DFT (LDA) predicts that Co$_{3}$Pd$_{2}$Ni$_{2}$ (R3m, no. 160) has a magnetic moment of 1.00 μB per atom.
DFT (LDA) gives ordered MnS$_{0.5}$Se$_{0.5}$ (C2/m, no. 12) (ε_[001] = +1.6%, uniaxial) a magnetic moment of 0.00 μB per atom.
DFT (PBE) predicts that CoCuAl$_{2}$ (R3m, no. 160) (remark: doubtful) has a magnetic moment of 0.24 μB per atom.
DFT (r2SCAN) gives ordered Ba$_{0.5}$Sr$_{0.5}$RuO$_{3}$ (Fm$\bar{3}$m, no. 225) (biaxial ε$_{∥}$ = -1.5%, (111) plane) a magnetic moment of 0.41 μB per atom.
LDA (VWN) predicts that FeCo$_{2}$PdNi$_{4}$ (P$\bar{4}$m2, no. 115) has a magnetic moment of 1.09 μB per atom.
DFT (r2SCAN) gives Sr$_{3}$Zr$_{2}$RuO$_{9}$ (P4/mmm, no. 123) a magnetic moment of 0.14 μB per atom.
DFT (PBE) gives Mn2V8CGe6 (P-31m) a magnetic moment of 0.20 μB per atom.
PBE0 gives AgCrSe$_{2}$ (R3m, no. 160) (biaxially strained by +1% in the (0001) plane, cell otherwise fixed) a magnetic moment of 0.75 μB per atom. Experiment gives unstrained AgCrSe2 (hexagonal delafossite-type, polar R3m) a saturation moment per atom of 0.7 μB (single crystal, in a saturating field, pulsed-field magnetization).
vdW-DF-cx gives TiSiCSn (Pmm2) a magnetic moment of 0.24 μB per atom.
DFT (PBE) predicts that Nb$_{2}$CoFeS$_{2}$ (Pm, no. 6) has a magnetic moment of 0.52 μB per atom.
DFT (LDA) gives Mn2GaAl (Pmmm) (spins alternating (010) planes) a magnetic moment of 0.00 μB per atom.
DFT (PBE) predicts that Fe$_{2}$AlB$_{2}$ (Cmmm, no. 65) has a magnetic moment of 0.53 μB per atom. In the lab, it shows a saturation moment per atom of 0.5 μB (orthorhombic AlFe2B2 type, powder, SQUID magnetometry).